DFT results

| Compound | Symmetry | System | measured | Method | Remark | Result |
|---|---|---|---|---|---|---|
| Ca1 O2 Os1 Se1 | P4/mmm, tetragonal | - | - | DFT-PBE | - | theoretical density 6.762 g/cc; mean NN distance 2.263 angstrom; unit-cell parameter a 3.883 angstrom; unit cell dimension c 5.558 angstrom; mean distance d_avg of the 6 nearest atoms from the Se site 2.757 angstrom |
| RuNiGe4 | R-3m | - | - | SevenNet-l3i5 (machine-learned potential) | - | formation energy from the elements -0.20 eV/atom |
| B1 mercury(II) telluride | - | starting from the R-3m structure | HgTe (zincblende, F-43m): bulk modulus = 43 GPa | PET-OMat-S (machine-learned potential) | - | bulk modulus 51 GPa |
| Co6 Ge3 Si3 Zr1 | P-6m2, hexagonal | biaxially strained by +0.8% in the (0001) plane | - | SevenNet-0 (machine-learned potential) | - | mean atomic volume 12.9 Å³ per atom |
| Ge1 N8 Si5 | I-4, tetragonal | biaxially strained by +1.6% in the (001) plane | - | GFN1-xTB (tight binding) | doubtful | orientationally averaged effective hole mass (harmonic average) 2.528 m_e |
| In1 P1 Pt5 | P4/mmm, tetragonal | biaxially strained by +1% in the (110) plane | - | PET-MAD-S 1.6 (machine-learned potential) | - | mean atomic volume 16.0 Å³ per atom |
| TiN (titanium(III) nitride) | P-6m2, hexagonal | - | TiN (Fm-3m): volume = 9.49 Å³/atom (diffraction) | PET-OMat-S (machine-learned potential) | - | mean atomic volume 9.9 Å³ per atom |
| Cl4 Cs1 Sc1 | P42/nmc, tetragonal | biaxially strained by -2% in the (001) plane | - | PET-MAD-S 1.6 (machine-learned potential) | - | strain energy per atom 2.005 meV per atom; avg. in-plane stress (+ = tension) -0.445 GPa |
| Al3 In1 S6 | Cm, monoclinic | - | - | MACE-MPA-0 (machine-learned potential) | - | bulk modulus 71 GPa |
| orthorhombic MgSiN2 | Pna21 | - | a = 5.271, b = 6.469, c = 4.984 Å (10 K, time-of-flight neutron powder diffraction, on the paper's own axes), density = 3.12 g/cm³ (X-ray density, X-ray powder diffraction) | DFT-PBEsol | - | unit-cell parameter a 5.276 angstrom; unit cell dimension b 6.472 angstrom; unit cell dimension c 4.994 angstrom; theoretical density 3.132 g/cc; mean NN distance 1.827 angstrom; minimum first-shell coordination distance d_min of Mg 2.070 angstrom |
| I2 In2 P2 Zn1 | R3m, rhombohedral | at the lattice parameters of ZnIn2P2Br2 | - | rVV10 | - | mean NN distance 2.638 angstrom; mean radius of the first coordination shell around the iodine site 3.070 angstrom |
| CoPd2Ni3 | C2 | -3% uniaxial strain along [001], other dimensions held | - | MACE-MPA-0 (machine-learned potential) | - | strain energy per atom 10.32 meV per atom; uniaxial stress (tension positive) -9.025 GPa |
| NiO (nickelous oxide) | R-3m, rhombohedral | - | ordered moment = 2 μB (rhombohedral, for Ni, neutron diffraction) | revPBE | - | maximum site-projected spin moment 1.342 Bohr magnetons |
| Al3 B3 N5 P1 | P3m1, trigonal | - | - | rev-vdW-DF2 | doubtful | CBM effective mass 0.72 m_e |
| Ga2 Pd1 | I4/mcm, tetragonal | - | - | DFT-PBE | - | formation energy from the elements -0.44 eV/atom |
| Mo1 Si4 Ti3 | Pmmm, orthorhombic | - | - | DFT-PBEsol | - | formation energy from the elements -0.51 eV/atom |